HSE06 run on VLi2KS4 (I-42m, tetragonal) finished: computed band-gap energy = 2.30 eV
r2SCAN run on NpSe3 (P2_1/m, monoclinic) (remark: the magnetic order is undecided) finished: total magnetic moment per atom = 0.00 μB/atom
PBEsol+DMFT at 600 K with J = 0.85 eV and a fixed double counting, paramagnetic run on 1T-vanadium disulfide, j: 0.85, double counting: fixed, kelvin: 600 finished: paramagnetic DMFT band gap = 0.0 eV, DFT+DMFT mass enhancement factor = 1.7, linear specific-heat coefficient γ (DMFT, per f.u.) = 12.7 mJ/(mol K²), max. long-lived local moment m_z (DMFT, PM phase) = 0.7 μ_B, maximum root-mean-square z component of the instantaneous local moment in DMFT = 1.98 μ_B
r2SCAN+U+rVV10 run on MnBr2·2H2O (C2/m) finished: mean atomic volume = 14.4 Å3/atom
r2SCAN+U run on TbMnO3 (Pnma) finished: mass per unit volume = 7.60 g/cm³, energy relative to competing phases = -38 meV/atom
r2SCAN run on LiCa2Ga (Fm-3m) finished: E_f = -0.31 eV/atom
r2SCAN+U run on TlMnF6 (P-1) finished: E_f = -2.37 eV/atom
PBE run on alpha-lanthanum sulfide, no spin finished: mean atomic volume = 25.2 Å3/atom [lab value: La2S3 (Pnma): volume 25.78 Å³/atom (diffraction)]
HSE06 run on orthorhombic calcium stannate finished: computed band-gap energy = 4.27 eV [lab value: band gap 4.4 eV (powder, diffuse reflectance)]
HSE06 run on BaY2CuO5 (Pnma) finished: computed band-gap energy = 3.75 eV
r2SCAN run on KCu2Mo2Cl9 (R32) finished: mass per unit volume = 3.11 g/cm³, energy relative to competing phases = 22 meV/atom, atomisation energy per atom = 3.43 eV/atom
PBE run on antimony(III) oxyfluoride (Cmcm, orthorhombic) finished: mean atomic volume = 19.6 Å3/atom [lab value: SbOF (Pnma): volume 16.62 Å³/atom (diffraction)]